First-principles data

- W₃S₄Se₂ (P3m1, No. 156), Seᵢ⁰, 36-atom cell, from the pure elements: PBE+D3(BJ) defect formation energy 3.2 eV
- IrPt (R3̄m, No. 166), (112̄0) slab, 9.6 Å film: PBE work function 5.2 eV
- Cd3F2Br4 (I4/mmm): PBEsol mean electron mass 0.26 m_e
- SnPbSeTe (P4/nmm), (100) surface, 8.8 Å film: r2SCAN ionization energy 4.5 eV
- Pb₃SSe₂ (Immm, No. 71), (001) slab, 19.6 Å film: PBE+SOC (remark: doubtful: it includes the strain energy of another functional's geometry) surface energy 0.3 J/m2
- orthorhombic magnesium germanium nitride, (100) slab, 11.1 Å film: PBE ionization energy 4.8 eV
- L12 PtNi₃, Cᵢ⁰, 32-atom cell: PBE density of states within about 0.4 eV of the Fermi level 1.454 states/eV per atom, spin polarisation near the Fermi level -46.17 %, net spin moment of the cell 15.56 μB, largest spin moment on one atom 0.686 μB
- 3R-gallium selenide, sheet, 4 layers: HSE06@PBE calculated smallest direct gap 1.788 eV; vs measured: GaSe (R3m): band gap 3.5 eV (film, doped, 1 layer, 77 K, Scanning tunnelling spectroscopy)
- L12 PdNi₃, (111) slab, 8.4 Å film: LDA (remark: doubtful: it includes the strain energy of another functional's geometry) surface energy 2.2 J/m2
- Al₃ScGaInN₆ (Cm, No. 8): PET-OMat-S (machine-learned potential) (remark: doubtful: the cell and its end members may not have kept one structure) energy of mixing from InGaAl4N6 and InGaSc4N6 in the Cm structure 17.36 meV/atom
- NiPtMn₂ (Cmmm, No. 65): PBEsol volume 13 Å³/atom
- Mo2S3Se (P2/m), sheet, 1 layer: PBE+D3(BJ) calculated band gap 1.7 eV; vs measured: Mo2S3Se (alloy, P63/mmc): optical gap 1.79 eV (1 layer, photoluminescence)